[DFT-PBEsol] C14 Laves phase TiFe2 (space group P63/mmc): net magnetic moment μ = 0.4 Bohr magnetons per atom
[DFT (LDA)] Mn2MoRu4Zr (space group R-3m, rhombohedral): net magnetic moment μ = 1.0 Bohr magnetons per atom
[DFT-PBE] Co2Fe2Ni (space group I4mm): net magnetic moment μ = 1.8 Bohr magnetons per atom
[DFT-PBE] HfMoSe2Te2, two-dimensional structure: net magnetic moment μ = 0.1 Bohr magnetons per atom
[DFT-PBE] IK2MnP (space group Ima2, orthorhombic), +2% (100) biaxial strain (remark: not the ground state): net magnetic moment μ = 1.0 Bohr magnetons per atom
[rev-vdW-DF2] Br2Mn (space group C2/m, monoclinic), shear strain of +1.5% between the [010] and [001] directions: net magnetic moment μ = 0.0 Bohr magnetons per atom
[DFT-r2SCAN] K2O15V5Y (space group Cmmm, orthorhombic): net magnetic moment μ = 0.0 Bohr magnetons per atom
[PBE+U] CdF12K4Ni3 (space group R-3m, rhombohedral): net magnetic moment μ = 0.3 Bohr magnetons per atom
[DFT-r2SCAN] Fe2Sb (space group P4/nmm, tetragonal): net magnetic moment μ = 1.8 Bohr magnetons per atom
[mBJ] CrCuO2 (space group C2/m, monoclinic): net magnetic moment μ = 0.0 Bohr magnetons per atom
[DFT-r2SCAN] F6MnNa2Ni (space group R-3, rhombohedral): net magnetic moment μ = 0.3 Bohr magnetons per atom
[DFT-HSE06] S8Ta3V (space group P3m1, trigonal): net magnetic moment μ = 0.1 Bohr magnetons per atom
[DFT-HSE06] NbO4V (space group Cmmm, orthorhombic), +0.75% strain applied along the [001] axis: net magnetic moment μ = 0.3 Bohr magnetons per atom
[DFT-PBEsol] CoIr2 (space group P-3m1, trigonal), (0001) in-plane biaxial strain of +3%, no out-of-plane cell relaxation: net magnetic moment μ = 0.6 Bohr magnetons per atom
[DFT-PBE] AlAuNi (space group I-4m2, tetragonal), using the NiCuAl cell parameters: net magnetic moment μ = 0.0 Bohr magnetons per atom
[DFT-PBEsol] GdNaO6Ti2 (space group I-42m, tetragonal): net magnetic moment μ = 0.7 Bohr magnetons per atom
[optB88-vdW] GaS2Se2V (space group P-6m2, hexagonal): net magnetic moment μ = 0.2 Bohr magnetons per atom
[DFT-PBE] CoFeNi (space group P3m1, trigonal), +3% strain applied along the [0001] axis: net magnetic moment μ = 1.6 Bohr magnetons per atom [observed: unstrained Fe0.333Co0.333Ni0.333 (alloy, Fm-3m): saturation moment per atom 1.702 μB (5 K, SQUID magnetometry)]
[DFT-PBE] Co9Ge4La (space group I4/mcm, tetragonal): net magnetic moment μ = 0.5 Bohr magnetons per atom
[DFT-PBE] CoGe3Ru2Sc3 (space group Amm2, orthorhombic): net magnetic moment μ = 0.0 Bohr magnetons per atom
[rev-vdW-DF2+U] CoGd2O6Ti (space group Fm-3m, cubic): net magnetic moment μ = 1.5 Bohr magnetons per atom
[PBE+U] Co3KO12V4 (space group R-3, rhombohedral): net magnetic moment μ = 0.6 Bohr magnetons per atom
[HSEsol] Hg2MnTe3 (space group Cm, monoclinic): net magnetic moment μ = 0.0 Bohr magnetons per atom
[rev-vdW-DF2] CuMnSb (space group I-4m2, tetragonal), -1% (100) biaxial strain: net magnetic moment μ = 0.0 Bohr magnetons per atom